When inverse spinel nickel manganite (Imma) is calculated with DFT (PBE), the average volume per atom is 10.4 Å³/atom. Experiment gives NiMn2O4 (Fd-3m) a volume of 10.77 Å³/atom (diffraction). When tetragonal Ce2Ti2Ge2N (I4/mmm) is calculated with DFT (PBE), the average volume per atom is 19.2 Å³/atom.